When SrAgZnGe2 (I-4m2) is calculated with r²SCAN, the energy of formation is -0.4 eV/atom.
We ran optPBE-vdW on BaZn₂Al₂ (P4/mmm, No. 123) and found that its energy of formation is -0.3 eV/atom.
We ran r²SCAN on MnPt₅ (Cmmm, No. 65) and found that its energy of formation is -0.4 eV/atom.
We ran WC on NaMgLaAg (F4̄3m, No. 216) (remark: doubtful: it includes the strain energy of another functional's geometry) and found that its energy of formation is 0.0 eV/atom.
Measurements on Li2SiF6 (P321) find a formation enthalpy of -2880 kJ/mol (298.15 K). We ran r²SCAN on Li2SiF6 (P-31m) and found that its energy of formation is -3.4 eV/atom.
We ran MACE-MPA-0 (machine-learned potential) on AgCu₂AsSe₄ (I4̄2m, No. 121) and found that its energy of formation is -0.1 eV/atom.
We ran PET-OMat-S (machine-learned potential) on LiBeAs (P6₃/mmc, No. 194) and found that its energy of formation is 0.0 eV/atom.
When ordered KMgP₀.₅As₀.₅ (P4mm, No. 99) is calculated with mBEEF, the energy of formation is -0.8 eV/atom.
Measurements on ScB2 (P6/mmm) find a formation enthalpy of -307 kJ/mol, or -1.061 eV/atom (AlB2 type, solution calorimetry). When AlB2-type ScB2 (P6/mmm) is calculated with RPA@r2SCAN, the energy of formation is -0.9 eV/atom.
We ran r2SCAN+SOC on Pt₃Ge (I4/mcm, No. 140) and found that its energy of formation is -0.3 eV/atom.
We ran r²SCAN on SbAl₃BAs₅ (R3m, No. 160) and found that its energy of formation is -0.1 eV/atom.
We ran LDA on Ti4AsSbBi2 (P2/m) and found that its energy of formation is -0.4 eV/atom.
When AgAsF₄ (P4/mmm, No. 123) is calculated with SevenNet-l3i5 (machine-learned potential), the energy of formation is -1.6 eV/atom.
When CaMo₂O₄ (Cmcm, No. 63) is calculated with r2SCAN+D3(BJ), the energy of formation is -2.2 eV/atom.
When TaRu₄Al₃ (Pmmm, No. 47) is calculated with GGA-PBEsol, the energy of formation is -0.6 eV/atom.
We ran rVV10 on Na2CdSTe (P3m1) and found that its energy of formation is -0.9 eV/atom.
We ran r²SCAN on Hg₆S₃SeTe₂ (C2/m, No. 12) and found that its energy of formation is -0.1 eV/atom.
When Na₂CaSnSTe₃ (Cm, No. 8) is calculated with GGA-PBEsol, the energy of formation is -0.8 eV/atom.
When NiAg₂In₄ (R3̄m, No. 166) is calculated with HSE, the energy of formation is 0.0 eV/atom.
When Ni₂Cu₃ (R3̄m, No. 166) is calculated with r²SCAN, the energy of formation is 0.0 eV/atom.
In experiments on Cu3SbSe4 (I-42m), the formation enthalpy is -178.6 kJ/mol (powder, 298 K, EMF). We ran r2SCAN+SOC on Cu₃SbSe₄ (I4̄2m, No. 121) and found that its energy of formation is -0.2 eV/atom.
When InAl3NSb3 (R3m) is calculated with SCAN (remark: doubtful: it includes the strain energy of another functional's geometry), the energy of formation is -0.2 eV/atom.
In the lab, LaS2 (phase not stated) shows a formation enthalpy of -2.144 eV/atom (298 K). We ran r2SCAN+SOC on LaS2 (Immm) and found that its energy of formation is -2.1 eV/atom.
When La₂CuAgGe₂ (P6̄m2, No. 187) is calculated with HSE (remark: doubtful: it includes the strain energy of another functional's geometry), the energy of formation is -0.7 eV/atom.
We ran optB88-vdW on Mg₅CdS₂Se₄ (P1, No. 1) (remark: doubtful: it includes the strain energy of another functional's geometry) and found that its energy of formation is -1.3 eV/atom.
We ran MACE-MPA-0 (machine-learned potential) on NbCd3 (Pm-3m) and found that its energy of formation is 0.2 eV/atom.
We ran r2SCAN+SOC on Au₃SnBiSb (Cmcm, No. 63) and found that its energy of formation is 0.0 eV/atom.
When Y₃Sc₃CuSi₂ (P6̄2m, No. 189) is calculated with GGA-PBEsol, the energy of formation is -0.5 eV/atom.
When ZrIn₆ (Fm3̄m, No. 225) is calculated with MS-PBEl, the energy of formation is -0.1 eV/atom.
We ran r²SCAN on BaScAgS2Te (Cmcm) and found that its energy of formation is -1.6 eV/atom.
We ran r2SCAN+D4 on ordered Al₀.₅Ga₁.₅SSe₂ (Cm, No. 8) (remark: doubtful: it includes the strain energy of another functional's geometry) and found that its energy of formation is -0.8 eV/atom.
We ran r²SCAN on In5Sn (Cmmm) and found that its energy of formation is 0.0 eV/atom.